Computed values

Task: estimate the PBE+D3(BJ) result for Hf3S5Te (space group No. 8).
Answer: E_form -1.54 eV atom⁻¹

Q: What does PBEsol give for the (100) ordered Mo0.5W0.5Si2 surface (space group No. 65) (film 9.0 angstroms in thickness)?
A: The E_vac − EF is 4.37 eV.

Task: estimate the r2SCAN+rVV10 result for a neutral vacant boron site (site 3 of 3) in omega-B2W (48-atom host supercell).
Answer: density of states within about 0.4 eV of the Fermi energy 0.267 states/eV per atom

Task: estimate the PBEsol result for CoV3 (space group No. 223).
Answer: unit cell dimension a 4.586 angstrom
In experiments on it, a = 4.675 Å (cubic).

Q: What does r²SCAN give for an ultrathin sheet of Br3Cr?
A: The EA is 4.94 eV.

Q: What does PBE give for InN3ScY (space group No. 107) (remark: without LO-TO splitting)?
A: The maximum zone-center phonon frequency (no LO-TO splitting) is 561 cm⁻¹.

Task: estimate the PET-OMAD-S (machine-learned potential) result for the (100) surface of FeB-type TiSi (space group Pnma) (13.1 Å film).
Answer: E_surf 2.49 J m-2

Q: What does PBEsol give for the (001) rutile-type IrO2 surface (film 4.8 angstroms in thickness) (remark: doubtful: it includes the strain energy of another functional's geometry)?
A: The E_surf is 2.91 J m-2.

Task: estimate the HSE06 result for the (10-10) PbS surface (space group No. 186) (film 14.2 angstroms in thickness).
Answer: ionisation energy 5.14 eV
In experiments on PbS (Fm-3m), the ionisation energy is 5 eV (photoemission threshold).

Task: estimate the PBEsol result for Pd2GeSi (space group P21/m).
Answer: E_form -0.57 eV atom⁻¹

Task: estimate the PET-OMat-S (machine-learned potential) result for Cd6S2SeTe3 (space group No. 8).
Answer: cell volume per atom 31.6 Å³ per atom

Q: What does rev-vdW-DF2 give for a neutral Zn interstitial in Zn2SSe (space group P-4m2) (32-atom cell)?
A: The calculated max. energy gap near EF is 0.872 eV and the calculated E_gap (HOMO-LUMO) is 0.000 eV.

Task: estimate the PBEsol result for MoNTa (space group No. 129).
Answer: density of states within about 0.4 eV of the Fermi energy 0.284 states/eV per atom

Q: What does PBE0 give for Ti2SnGeO8 (space group Immm)?
A: The calculated bandgap is 3.98 eV.

Q: What does HSE06 give for an ultrathin sheet of S3Sb2 (space group No. 166) (1-layer)?
A: The calculated direct gap Eg,dir is 1.384 eV.
In the lab, bulk S3Sb2 (Pnma) shows a smallest direct gap of 1.72 eV (single crystal, direct, optical absorption).

Q: What does r2SCAN+D3(BJ) give for the (11-20) ordered AlP0.5Sb0.5 surface (space group No. 160) (film 14.4 angstroms in thickness)?
A: The ionisation energy is 5.02 eV.

Q: What does r2SCAN+D3(BJ) give for a sheet of BiSb5Te9 (space group Cm) (2 layers)?
A: The calculated bandgap is 0.65 eV.

Task: estimate the PBEsol result for the (100) AsLiMn surface (space group No. 129) (film 5.7 angstroms in thickness) (remark: not the ground state).
Answer: total magnetic moment per atom 0.86 μB per atom

Q: What does PBEsol0 give for Si12CN15 (space group P3) (remark: doubtful)?
A: The calculated max. energy gap near EF is 3.328 eV.

Task: estimate the revPBE result for C substituting for N (next to 5 Ta and 1 W) in Ta3W2Cr3N4 (space group P4mm) (25% C).
Answer: density of states within about 0.4 eV of the Fermi energy 0.399 states/eV per atom

Q: What does optB88-vdW give for NbSnS2Se2 (space group P2/m)?
A: The density of states within about 0.4 eV of the Fermi energy is 0.394 states/eV per atom.

Q: What does r²SCAN give for the (100) MnP-type PdSi surface (space group No. 62) (film 8.4 angstroms in thickness) (remark: doubtful: it includes the strain energy of another functional's geometry)?
A: The E_surf is 1.64 J m-2.

Q: What does LDA give for Sb4Se3SI4 (space group Pm)?
A: The hole effective mass mh* harmonically averaged over directions is 0.897 m_e.

Q: What does PBEsol give for the (100) FeGa3 surface (space group No. 136) (film 6.2 angstroms in thickness) (remark: doubtful)?
A: The E_surf is 1.98 J m-2.

Task: estimate the rev-vdW-DF2 result for a neutral vacant tantalum site in PdS6Ta2 (space group No. 12) (27-atom host supercell).
Answer: density of states within about 0.4 eV of the Fermi energy 0.228 states/eV per atom

Task: estimate the PBE+D3(BJ) result for GeS6SnZn2 (space group No. 146) (remark: doubtful: the gap is so narrow that the bands may be inverted).
Answer: effective mass of electrons 0.13 m_e

Q: What does PBE+D3(BJ) give for an ultrathin sheet of SeTeTi (space group No. 156) (3 monolayers)?
A: The energy of cleavage is 0.60 J m-2.

Task: estimate the PET-OMat-S (machine-learned potential) result for 4H-SeZn (space group No. 186).
Answer: cell volume per atom 23.6 Å³ per atom
Experiment gives SeZn (F-43m) a volume of 22.55 Å³/atom (diffraction).

Q: What does MACE-MPA-0 (machine-learned potential) give for Sn substituting for Ga in GaAlN2 (space group R3m) (1 in 7)?
A: The substitutional energy is 1.77 eV.

Task: estimate the PBEsol result for the (11-20) NRe3 surface (space group No. 187) (film 8.4 angstroms in thickness).
Answer: density of states within about 0.2 eV of the Fermi energy 0.659 states/eV per atom

Q: What does WC give for AlRe3 (space group Fm-3m)?
A: The density of states within about 0.4 eV of the Fermi energy is 0.696 states/eV per atom.

Task: estimate the WC result for the (010) Cd3SSe3Zn surface (space group No. 8) (film 8.3 angstroms in thickness).
Answer: ionisation energy 5.97 eV